Compound; Symmetry; System; Theory; Remark; Result; experimental value
orthorhombic intermetallic FePt6Ni5; Cmmm, #65; point defect V(Pt) (q = 0) (next to 2 Fe, 6 Ni and 4 Pt), 36-atom host supercell, chemical potentials taken from the elemental phases; DFT-PBEsol; -; ΔE_f 1.90 eV; -
Ti3ZnCN; P-3m1; -; GAM; -; DOS near E_F (about ±0.4 eV) 0.505 states/eV per atom; -
triclinic CrGe2F6; P-1, #2; point defect V(F) (q = 0) (site 2 of 3), 36-site supercell; r2SCAN+rVV10; -; "average outward relaxation of the first-neighbor shell around the defect -0.291 Å; maximum host-atom displacement 0.467 Å"; -
tetragonal intermetallic PtPd3; I4/mmm, #139; (100)-oriented surface, 5.8 Å thick layer; DFT-r2SCAN; -; "mean NN distance 2.712 Å; distance between the top and bottom atomic planes of the slab 3.994 Å; shortest interatomic contact 2.693 Å"; -
tetragonal Ba2Al7Ge (barium aluminum germanide); P-4m2, #115; point defect Pb(Al) (site 3 of 5), 1 in every 28 substituted; HISS; -; DOS near E_F (about ±0.4 eV) 0.211 states/eV per atom; -
rhombohedral intermetallic CrRu2Sn; R-3m, #166; point defect Ga(Sn), 1 in every 8 substituted; DFT-PBEsol; -; substitutional energy -0.38 eV; -
monoclinic ordered CaGa1.5Al0.5; Cm, #8; (010)-oriented surface, 9.0 Å thick layer; OFR2; -; DOS near E_F (about ±0.2 eV) 0.525 states/eV per atom; -
tetragonal intermetallic TiTaMoAl; P4mm, #99; (110)-oriented surface, 11.5 Å thick layer; rev-vdW-DF2; -; E_vac − E_F 5.03 eV; -
SnPtO4; Cmmm; (100) surface, 16.3 Å film; DFT-HSE06; -; calculated E_g (direct) 1.139 eV; -
ordered GaTe0.5S0.5; -; two-dimensional structure; DFT (LDA); doubtful; directional harmonic mean hole mass ⟨1/m_h*⟩⁻¹ 0.208 m₀; -
tetragonal AgInS2; -; point defect Hg(In), 1 in every 10 substituted; DFT-r2SCAN; -; "calculated largest energy gap near the Fermi level 0.757 eV; calculated E_LUMO − E_HOMO 0.000 eV"; undoped AgInS2 (I-42d): band gap 1.87 eV (300 K)
MnWO4; P-1; Cr substituting for Mn, 1 in 6; DFT-HSE06; -; substitutional energy -0.83 eV; -
orthorhombic intermetallic CaRhZn; Pnma, #62; (010)-oriented surface, 13.1 Å thick layer; r2SCAN+rVV10; -; E_vac − E_F 3.53 eV; -
monoclinic MgSnP2O8; C2/m, #12; point defect Bi(Sn), 1 in every 4 substituted; BEEF-vdW; -; "calculated largest energy gap near the Fermi level 2.591 eV; calculated E_LUMO − E_HOMO 0.118 eV"; -
rhombohedral intermetallic V4Mo3; R-3m, #166; (0001)-oriented surface, 6.2 Å thick layer; DFT-HSE06; -; DOS near E_F (about ±0.2 eV) 1.061 states/eV per atom; -
orthorhombic ordered Ba0.5Sr0.5Cu3O4; Immm, #71; -; PBEsol+DMFT; -; "highest long-lived on-site d-electron moment in the paramagnetic (PM) phase 0.460 μ_B; largest instantaneous d-electron local moment 0.909 μ_B; effective mass enhancement 3.237"; -